DFT results

Within DFT (r2SCAN), C_i in monoclinic HfZr5C6 (No. 12) is found to have an Eb of one added C atom of -3.29 eV, a volume change on inserting one C atom of 11.6 Å3 and a change in total magnetic moment of the cell on adding one C atom of 0.00 μ_B.
Within HSE06+D3, orthorhombic CsDyHgTe3 (No. 63) (remark: 4f moments left out) is found to have a total magnetic moment per atom of 0.00 μB/atom.
Within RPBE, the (211) surface of YPd3S4 (Pm-3n) is found to have a H adsorption energy (RPBE) of -0.05 eV, a *OOH adsorption energy ΔE from RPBE of 2.945 eV and a relative adsorption energy Ead(H) − Ead(OOH) at the RPBE level of -2.99 eV.
Within r2SCANh, monoclinic InGa3Nb12O36 (No. 8) is found to have a mean atomic volume of 12.2 Å^3/atom.
gray antimony (Sb) was studied in r2SCAN+D4, where its density ρ equals 6.54 g cm⁻³ and its DOS at EF equals 0.07 per eV per atom. As measured, Sb (R-3m) has a density of 6.62 g/cm³ (as-cast).
Within G0W0 with spin-orbit coupling, orthorhombic Rb2AgVS4 (No. 70) is found to have a theoretical VBM–CBM gap of 2.80 eV.
Within r2SCAN+rVV10, orthorhombic LiBaYTe3 (No. 63) is found to have a density ρ of 5.33 g cm⁻³, a formation energy ΔEcp relative to the most competing phases of -21 meV atom⁻¹ and a crystal binding energy relative to isolated atoms of 4.36 eV per atom.
Interstitial F in BeSnP2 (I-42d) was studied in the study of a defect (r2SCAN, against HSE06's band edges), where its ΔEf of the defect at midgap under optimal growth conditions for its formation equals 2.94 eV and its midgap interstitial formation energy E_form relative to the elemental phase equals -1.82 eV.
Within hybrid DFT (HSE06), CIPS (CuInP2S6) (Cc) is found to have a theoretical minimum direct band gap of 2.70 eV and a theoretical band gap including spin-orbit coupling of 2.68 eV.
Within DFT (r2SCAN), Y2Zr2N3 (C2/m) is found to have a formation energy of -1.67 eV per atom.
Within r2SCAN+rVV10, orthorhombic BaIn2 (No. 74) is found to have a formation energy of -0.66 eV per atom.
A (010)-oriented surface of monoclinic In5As3S3 (No. 8) was studied in r2SCAN+rVV10, where its ionization potential equals 5.92 eV.
Cu2SnSe2S (Cc) was studied in DFT (r2SCAN), where its formation energy equals -0.36 eV per atom.
Within G0W0 from r2SCAN, with the vacuum from r2SCAN, a (100)-oriented surface of orthorhombic CaO3 (No. 41) is found to have an E_vac − E_VBM at the G0W0 level of 6.82 eV and an EA (G0W0) of 0.78 eV.
tetragonal MgCdZn2O4 (No. 121) was studied in DFT (r2SCAN), where its energy of the next band above the CBM at the same k-point, relative to the CBM equals 4.43 eV, its minimum splitting between the top two valence bands near the VBM equals 0.04 eV, its hole effective mass in the lightest direction equals 1.31 mₑ, its effective hole mass mh* along the direction of largest mass equals 2.13 mₑ, its splitting between the spin-up and spin-down valence band maxima equals 0.00 eV and its VB1–VB2 splitting at the VBM equals 0.12 eV.
Within DFT (r2SCAN), cubic ScCu2Al (No. 225) is found to have a formation energy ΔEcp relative to the most competing phases of -17 meV atom⁻¹ and a DOS at EF of 0.37 per eV per atom.
Within r2SCAN, against HSE06's band edges, Fe_i in rutile SnO2 (No. 136) is found to have a deepest defect energy level (above the VBM or below the CBM, whichever is closer) of 1.24 eV.
Within r2SCAN with spin-orbit coupling, orthorhombic InSbSe (No. 55) (temperature: 300, doping: 20) is found to have a conductivity effective mass at an electron concentration of 10²⁰ cm⁻³ and 300 K of 0.24 mₑ, a peak thermoelectric power factor (PF) for electrons at 300 K with a constant relaxation time of 10 fs of 2.6 μW/(cm K²), a best-axis power factor S²σ at optimal electron doping at 300 K for a relaxation time of 10 fs of 3.3 μW/(cm K²), a transport effective mass of holes for p = 10²⁰ cm⁻³ at 300 K of 0.71 mₑ, a power factor S²σ at optimal hole doping at 300 K for a relaxation time of 10 fs of 6.5 μW/(cm K²) and a peak thermoelectric power factor (PF) for holes along the most favourable axis at 300 K with a constant relaxation time of 10 fs of 9.6 μW/(cm K²).
Within HSE06+D3, tetragonal BaAl2Te4 (No. 125) is found to have a formation energy of -1.03 eV per atom.
Lu2UO6 (Immm) was studied in hybrid DFT (HSE06), where its theoretical VBM–CBM gap equals 2.82 eV.
Cu6Al5 (Cmmm) was studied in DFT (r2SCAN), where its total magnetic moment per atom equals 0.00 μB/atom.
Within DFT (r2SCAN), monoclinic TcAg8Ge7Si8P24 (No. 8) is found to have a total magnetic moment per atom of 0.00 μB/atom.
Within DFT (r2SCAN), Zn2TeO5 (C2/c) is found to have a formation energy of -1.37 eV per atom.
Within DFT (r2SCAN), orthorhombic KAu3Sn3 (No. 59) is found to have a bulk elastic modulus of 60 GPa.
V_N⁰ in tetragonal CaHf4N5 (No. 87) (nitrogen-rich environment) was studied in DFT (r2SCAN), where its formation energy equals 3.99 eV.
Within DFT (r2SCAN), tetragonal Hf3SnO8 (No. 121) is found to have a formation energy of -3.25 eV per atom.
A (111)-oriented surface of cubic Co21In2B6 (No. 225) was studied in DFT (r2SCAN), where its E_ads of H2O (r2SCAN) equals -0.69 eV.
Na2LiAlP2 (Ibam) was studied in r2SCAN+rVV10, where its mean atomic volume equals 18.8 Å^3/atom. In experiments on Na2LiAlP2 (Cmce), the volume is 19.00 Å³/atom (diffraction).
A (100)-oriented surface of inverse perovskite Sc3InC was studied in r2SCAN+rVV10, where its γ_surf equals 1.76 J/m².
monoclinic CoCr2Se4 (No. 12) was studied in r2SCAN+rVV10, where its formation energy equals -0.68 eV per atom.
Ba_i in orthorhombic Ba2CaBi2 (No. 36) was studied in the study of a defect in DD-RSH-CAM (with r2SCAN+rVV10's lattice and size correction), where its DD-RSH-CAM depth of the defect's deepest level from the nearer band edge equals 0.16 eV.
A (121)-oriented surface of tetragonal PtS (No. 84) was studied in DFT (r2SCAN), where its γ_surf equals 1.07 J/m².